Q: What does DFT-r2SCAN give for TaNb$_{2}$N$_{3}$ (P-3m1, No. 164)?
A: The electronic density of states near the Fermi level (within about 0.2 eV) is 0.435 states/eV per atom.

Q: What does LDA+U give for Sr$_{2}$ZrSnO$_{6}$ (I4/m, No. 87)?
A: The average electron effective mass is 0.49 mₑ.

Task: estimate the PET-OMAD-S (machine-learned potential) result for antifluorite magnesium stannide (Fm-3m, No. 225).
Answer: lowest ω$_{opt}$(Γ) (< 0 if imaginary) 185.7 cm^-1

Task: estimate the PBE+U result for CoFe$_{2}$CrO$_{6}$ (C2/m, No. 12).
Answer: largest local magnetic moment (spin contribution) 4.240 Bohr magnetons

Q: What does DFT-PBEsol give for Li$_{2}$NbOsS$_{6}$ (R-3, No. 148) (P = 6 GPa)?
A: The cell length a is 5.929 Å, the c-axis lattice parameter is 15.58 Å, the ρ is 5.139 g cm⁻³, the mean distance to the closest neighbouring atom is 2.325 Å, the smallest first-neighbour distance of niobium is 2.390 Å and the maximum distance from Nb to its first-shell neighbors is 2.390 Å.

Q: What does EAM (force field) give for PdAu$_{7}$ (Cmmm, No. 65) (under uniaxial strain of -1% in the [100] direction)?
A: The ΔE vs. the undeformed cell is 0.490 meV atom⁻¹ and the uniaxial stress (tension positive) is -0.971 GPa.

Task: estimate the DFT-PBEsol result for Nb2WCN2 (P3m1).
Answer: electronic density of states near the Fermi level (within about 0.2 eV) 0.196 states/eV per atom, direction-averaged Drude plasma frequency 1.991 eV, Drude ħω_p (ab-plane component) 2.283 eV, free-carrier plasma energy in the c direction 1.212 eV, ρ × λ (directional average) 37.48 10⁻¹⁶ Ω m² and in-plane ρ$_{0}$ × λ (⊥ c) 28.92 10⁻¹⁶ Ω m²

When Mo2Se3Te (alloy, P63/mmc) is measured, the optical gap is 1.42 eV (1 layer, photoluminescence peak).
Task: estimate the DFT (LDA) result for Mo$_{2}$Se$_{3}$Te (P3m1, No. 156) (under uniaxial strain of -1.5% in the [0001] direction).
Answer: calculated minimum direct energy gap 1.068 eV